DFT results

Task: estimate the HSE06 result for Cs4PdNiSb4 in C2/m, monoclinic (using the Cs4PdNiAs4 cell parameters) (remark: doubtful: the step to a band edge, which was taken from another method's bands, may not hold here).
Answer: computed energy band gap 0.81 eV

Q: What does PBE0@PBE give for SnSi11 in Pmm2, orthorhombic?
A: The computed energy band gap is 1.38 eV.

Task: estimate the GW (G₀W₀@PBE) result for InGa3N4 in P3m1, trigonal (biaxially strained by +0.5% in the (0001) plane).
Answer: computed energy band gap 1.23 eV
Experimentally, In0.25Ga0.75N (alloy, wurtzite, P63mc) has a band gap of 2.71 eV (film, spectroscopic ellipsometry).

Task: estimate the MS2 result for lithium fluoride in Fm-3m, cubic.
Answer: computed energy band gap 9.63 eV
As measured, LiF (Fm-3m) has a band gap of 13.6 eV (NaCl structure).

Task: estimate the HSE06@PBE result for HgZnS2 in P63mc, hexagonal (uniaxial [11-20] strain of +2.4%).
Answer: computed energy band gap 1.32 eV

Q: What does LDA give for tetragonal perovskite BTO?
A: The computed energy band gap is 1.77 eV.
In experiments on it, the band gap is 3.55 eV (polycrystal, optical band gap).

Task: estimate the vdW-DF result for rutile titania in P42/mnm, tetragonal (under +3.6% shear between [110] and [001]).
Answer: computed energy band gap 1.74 eV
In experiments on unstrained TiO2 (rutile, P42/mnm), the band gap is 3.0 eV.

Q: What does LDA give for YRh3C in Pm-3m, cubic (+3% uniaxial deformation along [111], cell otherwise fixed)?
A: The computed energy band gap is 0.00 eV.

Task: estimate the PBE0 result for 4H-cadmium telluride.
Answer: computed energy band gap 2.28 eV
As measured, CdTe (sphalerite, F-43m) has a band gap of 1.5 eV (at Γ).

Q: What does PBE give for Ga3Al3Sb3Bi2As in Cm (at 1.5 GPa) (remark: doubtful: the gap is so narrow that the bands may be crossed or inverted)?
A: The computed energy band gap is 0.10 eV.

Q: What does GW (G₀W₀@PBE) give for antifluorite potassium telluride (under +3.6% shear between [001] and [110])?
A: The computed energy band gap is 3.61 eV.

Q: What does r²SCAN give for YSc2InN4 in P2/m, monoclinic (biaxially strained by +3.6% in the (001) plane)?
A: The computed energy band gap is 1.10 eV.

Task: estimate the r²SCAN result for iron in I4/mmm, tetragonal.
Answer: computed energy band gap 0.00 eV
Experimentally, Fe (phase not stated) has a band gap of 0 eV (a metal, no gap).

Task: estimate the HSE06 result for beta-silicon nitride.
Answer: computed energy band gap 5.71 eV
Experiment gives Si3N4 (amorphous) a band gap of 5.0 eV (298 K).

Task: estimate the r²SCAN result for Ba2ZrTiO6 in P4mm (started as Cm).
Answer: computed energy band gap 2.88 eV
In experiments on Ba2ZrTiO6 (alloy, Pm-3m), the band gap is 3.3 eV (diffuse reflectance).

Task: estimate the PBE result for ScAl3O6 in R-3, rhombohedral.
Answer: computed energy band gap 4.94 eV

Task: estimate the PBE result for GaAlO3 in R3c, rhombohedral ((0001) plane strained biaxially by -3%, remaining dimensions unchanged).
Answer: computed energy band gap 4.25 eV
In the lab, GaAlO3 (alloy, R-3c) shows a band gap of 6.45 eV (film, XPS energy-loss onset).

Task: estimate the rVV10 result for GeO in P4/nmm.
Answer: computed energy band gap 1.18 eV

Task: estimate the rev-vdW-DF2 result for HfZrTi2Se8 in P3m1, trigonal ((0001) plane strained biaxially by +2%, remaining dimensions unchanged).
Answer: computed energy band gap 0.00 eV

Task: estimate the PBE0@PBE result for BaAl2HfO6 in R32, rhombohedral.
Answer: computed energy band gap 5.64 eV

Q: What does WC give for Cu2InAlO4 in P-3m1, trigonal?
A: The computed energy band gap is 0.65 eV.

Q: What does r²SCAN give for Mg2ScPO2 in I4/mmm, tetragonal (remark: doubtful: so small a gap may close between the k-points)?
A: The computed energy band gap is 0.04 eV.

Q: What does GW (G₀W₀@PBE) give for potassium niobium oxide in Amm2, orthorhombic (under +0.75% shear between [100] and [010])?
A: The computed energy band gap is 3.19 eV.

Task: estimate the GW (G₀W₀@PBE) result for Sn2HfGeN4 in Cm, monoclinic.
Answer: computed energy band gap 1.73 eV